DFT results

| Formula | Space group | Case | experiment | Functional | Remark | Result |
|---|---|---|---|---|---|---|
| SrCa6Ge | P4/mmm | - | - | SevenNet-0 (machine-learned potential) | - | elastic stiffness coefficient c44 6.79 GPa |
| FeNi | R-3m | - | FeNi (P4/mmm): volume = 11.49 Å³/atom (diffraction) | DFT (PBE) | - | atomic volume 11.4 Å^3/atom |
| HfVC | P3m1 | - | - | DFT (PBE) | - | atomic volume 13.6 Å^3/atom |
| Mg2CdZnO4 | P3m1 | (11-20) in-plane biaxial strain of -2% | - | DFT (PBEsol) | - | strain perpendicular to the (11-20) plane 2.452 % |
| silver indium telluride (AgInTe2) | P-4m2 | shear strain of +3.6% between the [001] and [110] directions | - | DFT (PBE) | - | mean nearest-neighbour distance 2.805 Å; distance from indium to the closest atom in its first coordination shell 2.851 Å; longest In–neighbour distance in the first coordination sphere 2.868 Å |
| HfZr4C2N3 | R-3m | +3.6% uniaxial deformation along [0001] | - | PET-OMat-S (machine-learned potential) | - | atomic volume 12.7 Å^3/atom |
| Fe2AsSb | Amm2 | (001) in-plane biaxial strain of +2% | - | PET-OMat-S (machine-learned potential) | - | E(ε) − E(0) 7.123 meV/atom; half-trace of the in-plane stress tensor (compression negative) 3.589 GPa |
| ZrWO5 | Pm | (001) in-plane biaxial strain of -1% | - | rev-vdW-DF2 | - | calculated lowest direct band-gap energy E_dir 1.198 eV |
| MgCdZn2Te4 | Cm | - | - | MACE-MPA-0 (machine-learned potential) | - | formation energy from the elements -0.58 eV per atom |
| GaScB2N4 | Cm | in the unit cell of GaAlB2N4 | - | DFT (PBEsol) | without LO-TO splitting | maximum zone-center phonon frequency (no LO-TO splitting) 1068 cm⁻¹ |
| PbCd5S3Se3 | Cm | shear strain of +2.25% between the [100] and [010] directions | - | DFT (PBEsol) | - | calculated energy gap 0.75 eV |
| W5Mo2 | Fmmm | (100) in-plane biaxial strain of +1.5% | - | DFT (PBE) | - | atomic volume 16.4 Å^3/atom |
| tetragonal silicon disulfide | I-42d | - | SiS2 (bulk chain structure of edge-sharing tetrahedra, Ibam): highest zone-centre phonon = 630 cm⁻¹ (Raman) | PBE+D3(BJ) | without LO-TO splitting | maximum zone-center phonon frequency (no LO-TO splitting) 549 cm⁻¹ |
| MoSiC2 | P-4m2 | +2% biaxial strain in the (001) plane | - | PET-OMat-S (machine-learned potential) | - | E(ε) − E(0) 6.334 meV/atom; half-trace of the in-plane stress tensor (compression negative) 4.084 GPa |
| Fe2PtNi5 | Pmm2 | - | - | PET-OMat-S (machine-learned potential) | - | G_Hill 93.09 GPa; Hill-averaged Young's modulus 230.8 GPa; Poisson's ratio from the Hill-averaged bulk and shear moduli 0.240; polycrystalline P-wave velocity 5.058 km s⁻¹; S-wave velocity of the polycrystalline material 2.960 km s⁻¹; Debye temperature from elastic constants 430.1 K |
| ZrSn3S8 | - | free-standing 2D crystal | - | r2SCAN meta-GGA | - | conduction band minimum below the vacuum level 5.84 eV |
| SrZrIn3Sn3 | P4mm | - | - | DFT (PBEsol) | doubtful: it includes the strain energy of another functional's geometry | formation energy from the elements -0.30 eV per atom |
| Mn3CoF8 | P-4 | - | - | r2SCAN meta-GGA | - | maximum site-projected spin moment 4.640 μ_B |
| Ag5HgSbO6 | P-31c | (11-20) in-plane biaxial strain of -1.2% | - | DFT (PBE) | - | length of lattice vector a 5.993 Å; lattice constant c 12.32 Å; D_calc 8.185 g/cm^3; mean nearest-neighbour distance 2.121 Å; distance from antimony to the closest atom in its first coordination shell 2.033 Å; longest Sb–neighbour distance in the first coordination sphere 2.043 Å |
| metacinnabar (mercury sulfide) | - | - | volume = 25.05 Å³/atom (diffraction) | DFT (PBEsol) | - | atomic volume 25.5 Å^3/atom |
| wurtzite GaAs | P63mc | - | GaAs (F-43m): volume = 22.59 Å³/atom (diffraction) | DFT (PBE) | - | atomic volume 24.0 Å^3/atom |
| Cd3Hg3Zn2Se8 | Cmm2 | +1.6% biaxial strain in the (001) plane | - | DFT (PBEsol) | - | atomic volume 27.0 Å^3/atom |
| ScTiN2 | Pmmn | - | - | DFT (PBE) | - | D_calc 4.814 g/cm^3; mean nearest-neighbour distance 2.148 Å; length of lattice vector a 3.077 Å; b-axis length 4.378 Å; lattice constant c 6.190 Å; ⟨d_NN⟩ (Ti site, 6-fold coordination) 2.155 Å |
| Ti2TaCo3 | P4/mmm | on the lattice of Ti2TaRu3 | - | DFT-LDA | - | mean nearest-neighbour distance 2.594 Å; average distance from the Co site to its first coordination shell 2.797 Å |